Computed values

- OsO4 (I-42m), 2 GPa: HSE06+D3 change in cell volume -14.66 %
- R-phase NiTi (P-3), under +2.25% shear between [0001] and [1-100]: DFT-r2SCAN mean nearest-neighbor separation 2.463 Å, shortest Ti–X distance (X in the first shell) 2.388 Å, longest center-to-vertex distance in the Ti coordination polyhedron 3.247 Å
- RhSn2 (Fddd): DFT-r2SCAN average volume per atom 20.1 Å3/atom; vs expt.: RhSn2 (I4/mcm): volume 19.25 Å³/atom (diffraction)
- Gd2Ni8SiGe (Immm): SOGGA (remark: doubtful: it includes the strain energy of another functional's geometry) E_form -0.59 eV/atom
- Pb6Zn4Se4TeS5 (Pm): DFT-PBEsol orientationally averaged effective hole mass (harmonic average) 0.426 mₑ
- FeTl12 (Im-3): SevenNet-l3i5 (machine-learned potential) (remark: without LO-TO splitting) highest optical phonon frequency at Γ 56 cm^-1
- Cu3NbSe4 (I-42m): PET-OMAD-S (machine-learned potential) G_H 14.61 GPa, Hill-averaged Young's modulus 41.17 GPa, elastic stiffness constant C11 88.96 GPa, elastic stiffness constant C12 69.29 GPa, elastic stiffness constant C13 67.68 GPa, elastic stiffness constant C33 88.76 GPa
- In2TiN3 (Cmmm): DFT-PBEsol E_form -0.27 eV/atom